Simulation summary

GGA-PBE run on aluminum oxyfluoride (P-3, trigonal) finished: theoretical density = 3.11 g/cm³, energy above the convex hull of competing phases = 48 meV atom⁻¹, crystal binding energy relative to isolated atoms = 5.74 eV per atom
r²SCAN run on hydrophilite (calcium chloride) finished: shear modulus = 13 GPa, tensile modulus = 34 GPa
r²SCAN+rVV10 run on defect chalcopyrite zinc thiogallate finished: theoretical density = 3.84 g/cm³, energy above the convex hull of competing phases = -32 meV atom⁻¹, crystal binding energy relative to isolated atoms = 3.76 eV per atom; vs experimental value: density = 3.8 g/cm³ (defect chalcopyrite, structure assignment uncertain)
r²SCAN run on IrBi₂ (Pnnm, orthorhombic) finished: formation energy from the elements = -0.04 eV per atom
r²SCAN run on TiV₂O₇ (P6₃/mmc, hexagonal) finished: computed Eg^dir = 2.22 eV
r²SCAN+U run on Ba₁₀LaVO₁₃ (P4mm, tetragonal) finished: largest site-resolved magnetic moment = 1.44 μ_B, magnetisation μ0M = 0.00 T, energy of the lowest non-ferromagnetic order relative to the ferromagnetic state = -37 meV per magnetic atom
r²SCAN run on HfMn₆Sn₆ (P6/mmm, hexagonal) finished: theoretical density = 8.35 g/cm³, energy above the convex hull of competing phases = 13 meV atom⁻¹, crystal binding energy relative to isolated atoms = 3.58 eV per atom, total density of states (TDOS) at EF = 0.77 per eV per atom
r²SCAN run on Pd2AgCd (I4/mmm) finished: magnetic moment per atom = 0.00 μB per atom
GGA-PBE run on double perovskite Ca₂CrWO₆ finished: largest site-resolved magnetic moment = 2.03 μ_B, magnetisation μ0M = 0.20 T, abs(P(EF)) = 79 %, energy of the lowest non-ferromagnetic order relative to the ferromagnetic state = 38 meV per magnetic atom
r²SCAN+rVV10 run on LiGeBO₄ (I-4, tetragonal) finished: magnetic moment per atom = 0.00 μB per atom
r²SCAN+rVV10 run on NaLaBe4N4 (I4/mcm) finished: magnetic moment per atom = 0.00 μB per atom
r²SCAN+rVV10 run on Pt₂CuZn (I4/mmm, tetragonal) finished: average volume per atom = 13.6 Å³/atom
r²SCAN run on GdUN2 (R-3m) finished: theoretical density = 11.66 g/cm³, energy above the convex hull of competing phases = 11 meV atom⁻¹, crystal binding energy relative to isolated atoms = 6.43 eV per atom, total density of states (TDOS) at EF = 0.40 per eV per atom
HSE run on Al2TeSe2 (I41md) finished: computed bandgap energy = 3.29 eV
r²SCAN run on AgIrTe₂ (Fd-3m, cubic) finished: bulk elastic modulus = 82 GPa
r²SCAN run on Sr₂NiRuO₆ (Fm-3m, cubic) finished: theoretical density = 6.06 g/cm³, energy above the convex hull of competing phases = 46 meV atom⁻¹, crystal binding energy relative to isolated atoms = 5.16 eV per atom, total density of states (TDOS) at EF = 0.53 per eV per atom
r²SCAN run on BaAlH₂ (R-3m, rhombohedral) finished: magnetic moment per atom = 0.00 μB per atom
r²SCAN run on CsYHgSe₃ (Cmcm, orthorhombic) finished: theoretical density = 5.72 g/cm³, energy above the convex hull of competing phases = -6 meV atom⁻¹, crystal binding energy relative to isolated atoms = 3.60 eV per atom; vs experimental value: density = 5.954 g/cm³ (orthorhombic, calculated from X-ray cell)
GGA-PBE run on Cs₂GaAlS₄ (C2, monoclinic) finished: magnetic moment per atom = 0.00 μB per atom
r²SCAN+rVV10 run on β-magnesium antimonide finished: average volume per atom = 29.2 Å³/atom; vs experimental value: Mg3Sb2 (P-3m1): volume = 26.18 Å³/atom (diffraction)
r²SCAN+rVV10 run on molybdenum triiodide (P6₃/mcm, hexagonal) finished: theoretical density = 5.48 g/cm³, crystal binding energy relative to isolated atoms = 2.96 eV per atom
r²SCAN+D3 run on changchengite (BiIrS) finished: magnetic moment per atom = 0.00 μB per atom
r²SCAN+rVV10 run on RbNiO₂ (I-42d, tetragonal) finished: largest site-resolved magnetic moment = 1.63 μ_B, magnetisation μ0M = 0.00 T, energy of the lowest non-ferromagnetic order relative to the ferromagnetic state = -229 meV per magnetic atom
r²SCAN+rVV10 run on KSb₄F₁₃ (I4/m, tetragonal) finished: Sb-s weight at the VB edge = 33 %